Calculated properties

ScTaN2O [Ima2] was studied in GGA-PBEsol, where its atomic volume equals 11 Å3/atom.

Within r2SCAN+rVV10, tetragonal RuNiZr4 [I422] is found to have an atomic volume of 19 Å3/atom.

trigonal Zr2HfO6 [P-31m] was studied in MACE-MPA-0+D3(BJ) (machine-learned potential), where its atomic volume equals 13 Å3/atom.

Within r2SCAN0, In5As4Sb [R3m] is found to have an atomic volume of 29 Å3/atom.

Within PET-OMAD-S (machine-learned potential), γ-TiAl [P4/mmm] is found to have an atomic volume of 16 Å3/atom.

Pb3Sn2S2Se3 [R3m] (-1% biaxial strain in the (11-20) plane) was studied in HSE, where its atomic volume equals 27 Å3/atom.

Within r²SCAN, CdIn3Ga8 [P-4m2] is found to have an atomic volume of 21 Å3/atom.

tetragonal RuIrTiGe [I-4m2] was studied in PET-OMat-S (machine-learned potential), where its atomic volume equals 14 Å3/atom.

Within GGA-PBEsol, Ti2Pt2GeSi [P-4m2] (-1.2% biaxial strain in the (001) plane) is found to have an atomic volume of 17 Å3/atom.

Ta3Ru [Pm-3n] was studied in DFT-LDA, where its atomic volume equals 16 Å3/atom.

cubic AlSb [F-43m] (+2% [110] uniaxial strain) was studied in PBEsol+D3(BJ), where its atomic volume equals 29 Å3/atom. As measured, unstrained AlSb (F-43m) has a volume of 28.86 Å³/atom (diffraction).

Within r²SCAN, delafossite InCuO2 [R-3m] (+1.5% [11-20] uniaxial strain) is found to have an atomic volume of 14 Å3/atom. Experimentally, unstrained InCuO2 (R-3m) has a volume of 13.60 Å³/atom (diffraction).

bcc SeF6 [Im-3m] was studied in rev-vdW-DF2 (remark: doubtful: two programs disagree under rev-vdW-DF2), where its atomic volume equals 16 Å3/atom.

Within rMS-RPBEl, tetragonal Ru2LaAs2 [I4/mmm] is found to have an atomic volume of 19 Å3/atom.

rhombohedral AlCo3Y2 [R-3m] was studied in AM05, where its atomic volume equals 15 Å3/atom.

cubic InAu4La [F-43m] was studied in HSE, where its atomic volume equals 21 Å3/atom.